## Pd5Ag2Te (space group I4mm)
DFT (r2SCAN) results
a: 6.740 Å
cell length c: 5.835 Å
density: 10.97 g/cm³
avg. NN distance r_NN: 2.657 Å
distance from silver to the closest atom in its first coordination shell: 2.795 Å
distance from silver to the furthest atom in its first coordination sphere: 2.917 Å

## Ni2SiGe (space group Fm-3m), at 4 GPa
DFT (r2SCAN) results
a: 5.695 Å
density: 7.844 g/cm³
avg. NN distance r_NN: 2.466 Å
distance from silicon to the closest atom in its first coordination shell: 2.466 Å
distance from silicon to the furthest atom in its first coordination sphere: 2.466 Å
ΔV/V_0: -2.203 %

## trirutile-type MgBi2O6, biaxially strained by +2% in the (001) plane
DFT (r2SCAN) results
a: 4.943 Å
cell length c: 9.658 Å
density: 7.575 g/cm³
avg. NN distance r_NN: 2.098 Å
distance from bismuth to the closest atom in its first coordination shell: 2.101 Å
distance from bismuth to the furthest atom in its first coordination sphere: 2.147 Å
measured: unstrained MgBi2O6 (P42/mnm): a = 4.826, c = 9.719 Å (powder)

## CoGe2 (space group Cmce)
DFT (r2SCAN) results
a: 10.79 Å
b-axis length: 5.600 Å
cell length c: 5.602 Å
density: 8.015 g/cm³
avg. NN distance r_NN: 2.446 Å
distance from cobalt to the closest atom in its first coordination shell: 2.440 Å
measured: CoGe2 (face-centered orthorhombic): density 7.5 g/cm³

## Ba2ZrS2Te2 (space group I4/mmm), ε_[001] = -1.5%, uniaxial
hybrid DFT (HSE06) results
a: 5.037 Å
cell length c: 17.21 Å
density: 5.211 g/cm³
avg. NN distance r_NN: 2.873 Å
distance from tellurium to the closest atom in its first coordination shell: 2.900 Å
distance from tellurium to the furthest atom in its first coordination sphere: 2.900 Å

## CrCo3 (space group I4/mmm)
DFT (PBEsol) results
remark: doubtful
a: 3.447 Å
cell length c: 6.883 Å
density: 9.290 g/cm³
avg. NN distance r_NN: 2.436 Å
distance from chromium to the closest atom in its first coordination shell: 2.436 Å
distance from chromium to the furthest atom in its first coordination sphere: 2.437 Å

## scheelite-type PbWO4, ε_[001] = +0.5%, uniaxial
hybrid DFT (HSE06) results
a: 5.495 Å
cell length c: 12.17 Å
density: 8.223 g/cm³
avg. NN distance r_NN: 1.928 Å
distance from oxygen to the closest atom in its first coordination shell: 1.786 Å
distance from oxygen to the furthest atom in its first coordination sphere: 1.786 Å
measured: unstrained PbWO4 (H0_4, I41/a): a = 5.45, c = 12.03 Å; unstrained PbWO4 (tetragonal, I41/a): density 8.28 g/cm³

## Ta5VPt2 (space group P-4m2), spins ferromagnetic
DFT (PBEsol) results
a: 5.108 Å
cell length c: 5.032 Å
density: 17.02 g/cm³
avg. NN distance r_NN: 2.606 Å

## C3H5AuClN (space group P21/m), under 2 GPa
HSE06+D3 results
a: 4.141 Å
b-axis length: 6.050 Å
cell length c: 9.886 Å
density: 3.872 g/cm³
avg. NN distance r_NN: 1.283 Å
distance from carbon to the closest atom in its first coordination shell: 1.087 Å
measured: C3H5AuClN (P21/m): a = 4.463, b = 6.301, c = 10.063 Å (single crystal, 203 K, single-crystal X-ray diffraction, on the paper's own axes)

## Sn5Ge3O8 (space group P4mm), biaxially strained by +1.5% in the (001) plane
r2SCAN+rVV10 results
a: 3.769 Å
cell length c: 18.19 Å
density: 6.038 g/cm³
avg. NN distance r_NN: 2.159 Å
distance from tin to the closest atom in its first coordination shell: 2.211 Å
distance from tin to the furthest atom in its first coordination sphere: 2.217 Å

## TiCoSi (space group Pnma)
DFT (r2SCAN) results
a: 6.099 Å
b-axis length: 3.693 Å
cell length c: 6.821 Å
density: 5.832 g/cm³
avg. NN distance r_NN: 2.380 Å
distance from cobalt to the closest atom in its first coordination shell: 2.268 Å
measured: a = 6.1 Å (powder, Guinier X-ray diffraction, on the paper's own axes)

## GaAlTe2 (space group P-6m2)
r2SCAN+D3(BJ) results
a: 4.075 Å
cell length c: 17.12 Å
density: 4.746 g/cm³
avg. NN distance r_NN: 2.579 Å

## TaW3S2Se6 (space group P-6m2)
rev-vdW-DF2 results
a: 3.304 Å
cell length c: 25.77 Å
density: 8.660 g/cm³
avg. NN distance r_NN: 2.519 Å

## Li2ScMnSe4 (space group P2/m)
DFT (r2SCAN) results
a: 6.539 Å
b-axis length: 3.806 Å
cell length c: 6.709 Å
density: 4.514 g/cm³
avg. NN distance r_NN: 2.659 Å
conventional-cell β: 108.8 °

## Sr2Si3 (space group Cmcm)
DFT (r2SCAN) results
a: 4.773 Å
b-axis length: 25.68 Å
cell length c: 4.015 Å
density: 3.502 g/cm³
avg. NN distance r_NN: 2.746 Å
distance from silicon to the closest atom in its first coordination shell: 2.347 Å
measured: Sr2Si3 (phase not stated): density 3.197 g/cm³ (X-ray)

## Ni3AlGe2 (space group P4/mmm), at 2.5 GPa
DFT (r2SCAN) results
a: 2.928 Å
cell length c: 8.426 Å
density: 8.006 g/cm³
avg. NN distance r_NN: 2.491 Å
mean Ge-site bond distance (CN = 8): 2.503 Å

## Mo3ReSe4Te4 (space group Pm), ε_[010] = -0.5%, uniaxial
r2SCAN+rVV10 results
a: 5.981 Å
b-axis length: 3.366 Å
cell length c: 13.70 Å
density: 7.830 g/cm³
avg. NN distance r_NN: 2.590 Å
distance from tellurium to the closest atom in its first coordination shell: 2.704 Å

## Ta4Nb7 (space group P-1)
DFT (r2SCAN) results
a: 2.869 Å
b-axis length: 7.189 Å
cell length c: 9.771 Å
density: 11.50 g/cm³
avg. NN distance r_NN: 2.839 Å
distance from tantalum to the closest atom in its first coordination shell: 2.844 Å

## TmMn6GaGe5 (space group P6mm)
DFT (PBE) results
a: 5.162 Å
cell length c: 8.143 Å

## Ti4InPbN2 (space group P-6m2), biaxially strained by -2.4% in the (0001) plane
DFT (r2SCAN) results
a: 3.092 Å
cell length c: 14.05 Å
density: 7.730 g/cm³
avg. NN distance r_NN: 2.323 Å
distance from nitrogen to the closest atom in its first coordination shell: 2.094 Å
distance from nitrogen to the furthest atom in its first coordination sphere: 2.115 Å

## Y3Sc2SiTe5 (space group C2/m)
DFT (r2SCAN) results
a: 13.54 Å
b-axis length: 5.998 Å
cell length c: 8.489 Å
density: 5.203 g/cm³
avg. NN distance r_NN: 2.904 Å
conventional-cell β: 108.7 °

## Ta2CN (space group P3m1)
DFT (r2SCAN) results
a: 3.256 Å
cell length c: 5.893 Å
density: 11.91 g/cm³
avg. NN distance r_NN: 2.040 Å
minimum pair distance r_min around Ta sites: 2.038 Å

## In3Ga4P4As3 (space group R3m), biaxially strained by -3% in the (0001) plane
hybrid DFT (HSE06) results
a: 3.949 Å
density: 5.053 g/cm³
avg. NN distance r_NN: 2.428 Å

## Hf3Ta2Co2 (space group C2/m)
DFT (r2SCAN) results
a: 10.83 Å
b-axis length: 3.091 Å
cell length c: 8.016 Å
density: 13.87 g/cm³
avg. NN distance r_NN: 2.550 Å
conventional-cell β: 115.0 °